First-principles data

* ordered AgCl0.5Br0.5 (R-3m, No. 166): PBE (remark: without LO-TO splitting) highest-frequency Γ mode without LO–TO splitting 149 cm^-1
* NiAs-type CrSe (P6_3/mmc, No. 194): PET-OMat-S (machine-learned potential) (remark: not the ground state) ΔH_f -0.3 eV per atom
* InBSBr4 (F-43m, No. 216): PBEsol DOS near E_F (about ±0.2 eV) 1.885 states/eV per atom
* Ni-In-Sn compound Ni6InSn (P4/mmm, No. 123): BLYP (remark: doubtful) DOS near E_F (about ±0.2 eV) 0.941 states/eV per atom
* In2Pt10CSe (Pmmm, No. 47): PBE DOS near E_F (about ±0.4 eV) 0.401 states/eV per atom
* niobium tungsten telluride NbW3Te8 (Pm, No. 6): PET-OMAD-S (machine-learned potential) (remark: doubtful: it includes the strain energy of another functional's geometry) ΔH_f -0.2 eV per atom
* ordered In0.4Al0.6As0.8Sb0.2 (Cm, No. 8), on the lattice of Ga2Al3As4Sb: PBE0 calculated bandgap energy 2.2 eV
* C (P43212): PET-OMat-S (machine-learned potential) atomic volume 6 Å³ per atom [experiment: C (Fd-3m): volume 5.67 Å³/atom (293 K, diffraction)]
* nickel silicide Ni2Si5 (P4/mmm, No. 123): MACE-MPA-0 (machine-learned potential) frequency of the lowest Γ-point optical mode (negative values denote imaginary frequencies) 38.02 cm^-1
* Ti (Im-3m, No. 229): PET-OMAD-S (machine-learned potential) atomic volume 17 Å³ per atom [experiment: volume 17.68 Å³/atom (298 K, diffraction)]
* BiAg2AsO6 (R3, No. 146): LDA atomic volume 13 Å³ per atom
* Co-Ni-Al compound CoNiAl2 (P4/mmm, No. 123), +1% biaxial strain in the (001) plane: PBEsol lattice constant a 2.855 Å, lattice parameter c 5.678 Å, mass per unit volume 6.155 g cm⁻³, average nearest-neighbour interatomic distance 2.463 Å, distance from nickel to the closest atom in its first coordination shell 2.479 Å, longest Ni bond length in the first coordination shell 2.479 Å